Simulation summary

## YH2F (P4/mmm)
DFT (PBEsol) results
formation energy: -1.5 eV/atom

## MoReSn2S8 (P3m1), +1.5% biaxial strain in the (0001) plane
PBE+D3(BJ) results
volume: 20 Å³/atom

## Pt4Pd (R-3m)
DFT (PBE) results
formation energy: 0.0 eV/atom

## InNi2Sb (P2_1), at 8 GPa
DFT (PBE) results
density of states within about 0.2 eV of the Fermi level: 0.450 states/eV per atom

## SnZn2GeN4 (Pc)
DFT (PBEsol) results
bulk modulus: 161 GPa

## NiCu2Co (Cm)
optB88-vdW results
density of states within about 0.2 eV of the Fermi level: 0.945 states/eV per atom
mean Fermi velocity: 2.601 10⁵ m/s
spin polarisation near the Fermi level: -62.97 %
largest spin moment on one atom: 1.586 μB

## MoW3O8 (P-6m2)
rVV10 results
density: 9.160 g/cm³
mean distance to the nearest neighbour: 2.063 Å
lattice constant a: 2.856 Å
lattice constant c: 19.90 Å
mean distance from the O site to its 3 nearest neighbours: 2.063 Å

## VMoSi2 (Cmmm), on the lattice of TiVSi2
DFT (PBE) results
mean distance to the nearest neighbour: 2.532 Å
mean distance from the Mo site to its 12 nearest neighbours: 2.741 Å

## CoFe (Imma), -0.8% biaxial strain in the (001) plane
DFT (PBEsol) results
longest distance from Co to its first shell of neighbours: 2.805 Å
strain normal to the (001) plane: 0.524 %

## Fe2O3 (R-3c)
WC results
magnetic moment: 0.4 μB/atom
lab value: Fe2O3 (γ, Fd-3m): saturation moment per atom 0.46 μB (extrapolated to 0 K)

## TaLuO4 (Cmmm)
r2SCAN meta-GGA results
volume: 13 Å³/atom
lab value: TaLuO4 (P2/c): volume 11.92 Å³/atom (diffraction)

## GeSb2S4, sheet
HSEsol results
computed band gap: 0.3 eV

## MnCuSeTe (Fmm2)
DFT (PBE) results
remark: not the ground state
magnetic moment: 0.0 μB/atom

## ThGeS (I4/mmm)
PET-MAD-S 1.6 (machine-learned potential) results
lowest optical phonon at the zone centre (negative if imaginary): 80.01 cm⁻¹

## NaLiPd6 (C2/m), -1% biaxial strain in the (001) plane
PET-OMat-S (machine-learned potential) results
volume: 15 Å³/atom

## TiZrMn2O6 (R3), +2.4% biaxial strain in the (0001) plane
DFT (PBEsol) results
remark: not the ground state; doubtful
energy relative to the unstrained cell: 11.72 meV/atom

## GaP (R-3m)
PBE+D4 results
hole mass (harmonic mean over directions): 0.218 m_e
lab value: GaP (F-43m): hole mass 0.6 m_e (weighted average)

## AlCo (P-3m1)
MACE-MPA-0 (machine-learned potential) results
volume: 13 Å³/atom

## Ta3RuO8 (Cmmm)
PET-OMat-S (machine-learned potential) results
bulk modulus: 229 GPa

## Sn3N4 (P31c)
r2SCAN meta-GGA results
volume: 17 Å³/atom

## Ge2Ga2Te5 (P-3m1)
rev-vdW-DF2 results
density of states within about 0.2 eV of the Fermi level: 0.389 states/eV per atom

## Al4Tb (Imma), -2% biaxial strain in the (001) plane
DFT (PBEsol) results
lattice constant a: 4.306 Å
lattice constant b: 6.036 Å
lattice constant c: 13.77 Å
density: 4.951 g/cm³
mean distance to the nearest neighbour: 2.738 Å
shortest distance from Al to its first shell of neighbours: 2.588 Å
lab value: unstrained Al4Tb (phase not stated): density 4.661 g/cm³ (X-ray density)

## Hf2N2O (C2/c), -1% biaxial strain in the (001) plane
DFT (PBEsol) results
hole mass (harmonic mean over directions): 0.670 m_e
energy relative to the unstrained cell: 3.847 meV/atom
mean in-plane stress, positive in tension: -4.927 GPa

## ScInPI (P4mm), at 3 GPa
LDA (VWN) results
density of states within about 0.2 eV of the Fermi level: 0.362 states/eV per atom
mean Fermi velocity: 3.915 10⁵ m/s